Computed values

| Compound | Symmetry | Case | Functional | Remark | Result | observed |
|---|---|---|---|---|---|---|
| MoRh8 | I4/mmm | -3% biaxial strain in the (001) plane | SCAN | - | DOS within ~0.2 eV of EF 0.957 states/eV per atom | - |
| Fe3Pt2Co3 | P-4m2 | - | DFT-r2SCAN | - | mass density 12.10 g/cm3; ⟨dNN⟩ 2.578 Å; unit cell dimension a 3.645 Å; c-axis length 7.588 Å; Co-site bond length averaged over the 12 nearest neighbours 2.605 Å | - |
| PdPtCu4Zn6 | I4/mmm | - | vdW-DF3-opt1 | - | theoretical VBM–CBM gap 0.00 eV | - |
| thulium oxysulfide | P-3m1 | - | PET-OMat-S (machine-learned potential) | - | atomic volume 15.8 Å³/atom | volume 15.90 Å³/atom (diffraction) |
| Mg2ZrCu | P4/mmm | - | DFT-r2SCAN | - | DOS within ~0.2 eV of EF 0.709 states/eV per atom; Fermi velocity averaged over the Fermi surface 5.011 10⁵ m/s; total-energy difference E − E_I4/mmm 95.26 meV per atom | - |
| SrGa2 | P6/mmm | +4.5% uniaxial strain along [1-100], other dimensions held | DFT-PBEsol | doubtful | ΔE vs. the undeformed cell 17.21 meV per atom | - |
| Ga7As3Bi4 | R3m | - | PET-OMAD-S (machine-learned potential) | - | Voigt–Reuss–Hill shear modulus 21.22 GPa; Hill Young's modulus EH 55.33 GPa; second-order elastic constant C11 76.66 GPa; second-order elastic constant C12 31.94 GPa; second-order elastic constant C13 29.26 GPa; second-order elastic constant C33 89.29 GPa | - |
| Cu2CoAl2 | I4/mmm | - | PET-OMat-S (machine-learned potential) | - | second-order elastic constant C11 105.2 GPa; second-order elastic constant C12 139.5 GPa; second-order elastic constant C13 99.46 GPa; second-order elastic constant C33 177.4 GPa; second-order elastic constant C44 89.64 GPa | - |